Within PBE0, hexagonal GaTi2 (P63/mmc) is found to have a spin moment per Ti atom of 1.36 μ_B.

Within RPA, monoclinic zinc tungstate (r²SCAN-relaxed geometry) is found to have a formation enthalpy of -2.08 eV/atom. Experimentally, ZnWO4 (P2/c) has a formation enthalpy of -293 kcal/mol, or -2.12 eV/atom (298 K).

Within MS2, scheelite-type SrMoO4 (I41/a) is found to have a formation enthalpy of -2.59 eV/atom. In experiments on SrMoO4 (I41/a), the formation enthalpy is -369.8 kcal/mol, or -2.673 eV/atom (298 K).

D03 triiron silicide was studied in vdW-DF-cx, where its bulk modulus K equals 233 GPa.

cotunnite-type strontium hydride was studied in MS2, where its formation enthalpy equals -0.66 eV/atom. In experiments on it, the formation enthalpy is -42.3 kcal/mol, or -0.611 eV/atom (distorted PbCl2 type).

Within r2SCAN-L, monoclinic Pt3Ta (P21/m) is found to have a formation enthalpy of -0.70 eV/atom.

zircon-type terbium vanadate was studied in vdW-DF2 (remark: 4f levels left out), where its theoretical bandgap equals 2.73 eV.

hcp scandium (P63/mmc) was studied in PBE, where its longitudinal wave velocity vl equals 5.67 km s⁻¹, its transverse sound velocity vt equals 3.25 km s⁻¹ and its θD equals 369 K. Experiment gives Sc (P63/mmc) a longitudinal speed of sound of 5.57 km/s, a transverse speed of sound of 3.07 km/s and a Debye temperature of 345.3 K.

filled skutterudite CeFe4P12 (Im-3) was studied in revPBE, where its V/N equals 14.1 Å^3/atom.

Ti4Ni2O (Fd-3m) was studied in rVV10, where its magnetic moment equals 0.12 μB per atom.

orthorhombic Hg3Cs2S4 (Ibam) was studied in optB86b-vdW, where its formation enthalpy equals -0.66 eV/atom.

Within PBEsol, AlTa4C3 MAX phase is found to have a formation enthalpy of -0.58 eV/atom.

B1 iron(II) oxide (lattice parameters and atomic positions from r2SCAN+U) was studied in CAM-B3LYP, where its theoretical bandgap equals 5.87 eV.

rock-salt LiBr (Fm-3m) was studied in revPBE+D3, where its bulk modulus K equals 32 GPa. In experiments on it, the bulk modulus is 24.1 GPa (ultrasonic).

rhombohedral cesium germanium chloride (R3m) was studied in r2SCAN+D4, where its V/N equals 31.9 Å^3/atom.

B1 rubidium chloride was studied in r2SCAN0, where its low-frequency dielectric constant equals 4.8. In the lab, it shows a static permittivity of 5 (at 2 MHz).

defect chalcopyrite zinc gallium selenide (I-4) was studied in r2SCAN+rVV10, where its V/N equals 23.7 Å^3/atom.

Within optB88-vdW, cubic iron monoaluminide (FeAl) (Pm-3m) is found to have a bulk modulus K of 180 GPa. Experimentally, it has a bulk modulus of 152 GPa (B2).

NaI (Fm-3m) was studied in LDA, where its V/N equals 30.7 Å^3/atom. Experiment gives it a volume of 33.90 Å³/atom (diffraction).

Within BLYP, orthorhombic germanium monosulfide (remark: it relaxed far from the starting structure) is found to have a high-frequency dielectric constant of 3.56. In the lab, GeS (Pnma) shows an electronic permittivity of 14.8 (along c).

spinel cadmium ferrite (Fd-3m) was studied in HSE06+D3, where its spin moment per Fe atom equals 4.05 μ_B.

Ba2In2Se5 (Pbca) was studied in r2SCAN, where its lattice parameter a equals 12.372 Å and its lattice parameter b equals 13.794 Å. Measurements on it find a = 12.225, b = 13.657, c = 13.182 Å (diffraction, on the paper's own axes).

Within RPBE, orthorhombic yttrium orthoaluminate is found to have a formation enthalpy of -3.10 eV/atom. When YAlO3 (Pnma) is measured, the formation enthalpy is -1813.4 kJ/mol (perovskite, 298 K).

Within r2SCAN0, monazite neodymium phosphate is found to have a bulk modulus K of 132 GPa. Experiment gives it a bulk modulus of 127 GPa (polycrystal).

Within vdW-DF3-opt2, Li2ZrF6 (P-31m) is found to have a V/N of 11.1 Å^3/atom. In experiments on Li2ZrF6 (P-31m), the volume is 11.12 Å³/atom (diffraction).

Within r2SCANh, CaV2O6 (C2/m) is found to have a theoretical bandgap of 4.19 eV.

Within rev-vdW-DF2, tetragonal Mn2BaP2 (I4/mmm) is found to have a magnetic moment of 0.57 μB per atom.

delta-cesium lead iodide was studied in optB88-vdW, where its formation enthalpy equals -1.10 eV/atom. As measured, it has a formation enthalpy of -538.9 kJ/mol (solution calorimetry in DMSO).

3R-silver indium oxide was studied in LDA, where its formation enthalpy equals -1.25 eV/atom.

Within vdW-DF2, inverse spinel iron orthotitanate (Imma) is found to have a lattice parameter a of 6.008 Å, a lattice parameter b of 6.102 Å and a unit-cell parameter c of 8.766 Å.

Within PBE, monoclinic YCd4O10B3 (Cm) is found to have a formation enthalpy of -2.01 eV/atom.

orthorhombic iridium diselenide (IrSe2) (Pnma) was studied in r2SCAN+D4, where its formation enthalpy equals -0.42 eV/atom.